Computed values

- Ag2 S3 Sn1 Zn1 [P4/nmm]: r²SCAN+rVV10 mass density 5.52 g/cc, energy relative to the most stable decomposition products 216 meV atom⁻¹, E_coh per atom 3.25 eV atom⁻¹, density of states at the Fermi energy 0.08 per eV per atom
- Ni1 Sc1 Se1 [P4/nmm]: r²SCAN+rVV10 mass density 5.62 g/cc, E_coh per atom 5.00 eV atom⁻¹
- La2 Sb1 Se1 [R3̄m]: r²SCAN E_f -1.89 eV atom⁻¹
- Co1 Ge1 Y1 [P4/nmm]: r²SCAN modulus of rigidity (G) 56 GPa, Young's modulus E 140 GPa
- Cu1 F3 [R3̄c]: r²SCAN+U+rVV10 average volume per atom 10.6 A^3/atom
- CaAgSe2 [C2/m]: r²SCAN net spin moment 0.00 μ_B/atom
- Al2 Be1 N4 Si1 [I4̄2m]: r²SCAN mass density 3.25 g/cc, energy relative to the most stable decomposition products 50 meV atom⁻¹, E_coh per atom 5.82 eV atom⁻¹
- Fe12 P7 Zr2 [P6̄]: r²SCAN average volume per atom 11.7 A^3/atom; vs experiment: volume 12.00 Å³/atom (diffraction)
- La1 Pd1 Sb1 [F4̄3m]: r²SCAN E_f -1.25 eV atom⁻¹
- Lu3 O4 [P2₁/c]: r²SCAN E_f -3.61 eV atom⁻¹
- Cu3 Nd2 O6 [C2/m]: r²SCAN+U bulk modulus B 157 GPa
- O3 V2 [Pbca]: r²SCAN+U E_f -2.49 eV atom⁻¹; vs experiment: O3 V2 (R-3c): formation enthalpy -1239 kJ/mol (298 K)
- O3 Zr5 [P2₁]: r²SCAN average volume per atom 15.5 A^3/atom
- Cu1 Ga1 Mn6 N2 [Amm2]: r²SCAN modulus of rigidity (G) 73 GPa, Young's modulus E 177 GPa
- Al1 In1 Nb1 Se5 [P1]: r²SCAN+rVV10 average volume per atom 24.9 A^3/atom
- full-Heusler Ni₂ZrSn, compare: mixture: PBEsol volume calculated with the PBEsol functional 15.10 A^3/atom, energy of formation ΔE_f (GGA-PBEsol) -0.549 eV atom⁻¹; vs experiment: volume 15.38 Å³/atom (diffraction)